Simulation summary

crystal & space group & case & functional & remark & result & measured \\
\hline
rock-salt RbI & - & - & optB88-vdW & - & polycrystalline shear modulus G 5.76 GPa; effective isotropic Young modulus Y 15.0 GPa; isotropic transverse contraction ratio 0.301; elastic stiffness constant C$_{11}$ 32.9 GPa; elastic stiffness constant C$_{12}$ 2.3 GPa; elastic stiffness constant C$_{13}$ 2.3 GPa & shear modulus 4.99 GPa (rock salt, 295 K, Hill average of measured single-crystal constants, ultrasonic pulse), Young's modulus 13 GPa (polycrystal, 298 K), Poisson's ratio 0.304 (rock salt, 295 K, Hill average of measured single-crystal constants, ultrasonic pulse), C11 25.56 GPa (cubic, single crystal, 300 K), C12 3.6 GPa (NaCl structure, single crystal, 4.2 K, adiabatic) \\
hcp Ho & - & - & B3LYP & - & bulk modulus B 42 GPa & bulk modulus 40.2 GPa (CRC handbook value) \\
orthorhombic NdFeO$_{3}$ & - & - & B3LYP & - & E$_{f}$ -2.77 eV per atom & formation enthalpy -1358 kJ/mol (298.15 K, solid-state electrochemical cells and DSC) \\
BaTi$_{5}$O$_{11}$ (barium titanium oxide) & P2$_{1}$/c, no. 14 & - & B3LYP & - & clamped-ion dielectric permittivity ε(∞) 4.95 & - \\
Na$_{2}$W$_{2}$O$_{7}$ (sodium tungsten oxide) & Cmce, no. 64 & - & r2SCAN0 & - & static relative permittivity 8.2 & static permittivity 8.1 (ceramic, microwave frequency) \\
D022 NbAl3 & I4/mmm & - & MS2 & - & E$_{f}$ -0.44 eV per atom & - \\
ε-FeSi & P213 & - & MS2 & without LO-TO splitting & maximum zone-center phonon frequency (no LO-TO splitting) 489 cm^-1 & highest zone-centre phonon 466 cm⁻¹ (cubic, single crystal, 20 K, infrared reflectivity with Kramers-Kronig analysis) \\
defect chalcopyrite HgGa$_{2}$S$_{4}$ & I$\bar{4}$, no. 82 & - & r2SCAN+D4 & - & E$_{f}$ -0.68 eV per atom & - \\
schreibersite (Fe$_{3}$P) & - & - & MS2 & - & volume 11.0 Å^3/atom & - \\
red bronze KMo$_{3}$O$_{9}$ & - & - & BLYP & it relaxed far from the starting structure & lattice constant a 16.105 angstrom; b lattice parameter 7.714 angstrom; c-axis lattice parameter 6.552 angstrom; crystallographic angle β 92.35 ° & - \\
B6P & R-3m & on the r2SCAN structure & LC-ωPBE & - & computed bandgap 7.76 eV & band gap 3.3 eV (300 K, indirect) \\
hcp Tb & P6$_{3}$/mmc, no. 194 & - & rVV10 & 4f moments left out & spin magnetic moment of Tb 0.00 Bohr magnetons & ordered moment 9.5 μB (hcp, for Tb, neutron diffraction) \\
KAg2SbS3 & P-1 & - & DFT-r2SCAN & - & E$_{f}$ -0.55 eV per atom & - \\
B1 In2 O12 P3 & P6$_{3}$/m, no. 176 & - & DFT-PBEsol & - & volume 12.7 Å^3/atom & volume 12.42 Å³/atom (293 K, diffraction) \\
HgIn2Te4 & I-42m & - & RPBE & - & static relative permittivity 16.6 & static permittivity 9.64 (defect stannite, single crystal, along c, 300 K, infrared reflectivity) \\
Gd$_{2}$CuO$_{4}$ (gadolinium copper oxide) & I4/mmm, no. 139 & on the r2SCAN+D4 structure & PBEsol+U & on the structure from r²SCAN+D4, of the electrons alone, at long wavelengths & refr. index 2.63; birefringence Δn 0.645 & - \\
K2 O4 S1 & Pnma, no. 62 & - & HSEsol & - & volume 15.1 Å^3/atom & volume 15.52 Å³/atom (296 K, diffraction) \\
skutterudite CeRu4P12 & - & - & DFT-PBEsol & - & magnetic moment per atom 0.00 Bohr magnetons per atom & - \\
Sc$_{2}$Co intermetallic & I4/mcm, no. 140 & - & DFT-r2SCAN & - & E$_{coh}$ 4.38 eV per atom & - \\
rhombohedral Sb & R-3m & - & r2SCAN+rVV10, at 300 K with vibrations & - & volume 31.0 Å^3/atom & volume 30.20 Å³/atom (diffraction) \\
α-KNO$_{3}$ & Pnma, no. 62 & - & DFT-PBEsol & of the electrons alone, at long wavelengths & refr. index 1.46; birefringence Δn 0.172 & refractive index 1.335 (at 589 nm, lower of two listed indices), size of the birefringence 0.17 (orthorhombic nitre, at 589 nm) \\
TlTiO(PO4) & Pna21 & - & r2SCAN+rVV10 & - & lattice constant a 12.893 angstrom; b lattice parameter 6.473 angstrom; c-axis lattice parameter 10.518 angstrom & a = 12.906, b = 6.468, c = 10.519 Å (293 K, diffraction, on the paper's own axes) \\
O6 Rb1 Sc1 Se2 & P6$_{3}$mc, no. 186 & - & DFT-HSE06 & - & computed smallest direct band-gap energy E$_{g}$,dir 6.02 eV & optical gap 4.9 eV (298 K, UV-vis diffuse reflectance) \\
KV4O10 & Cmcm & - & PBE+U & without LO-TO splitting & maximum zone-center phonon frequency (no LO-TO splitting) 1041 cm^-1 & - \\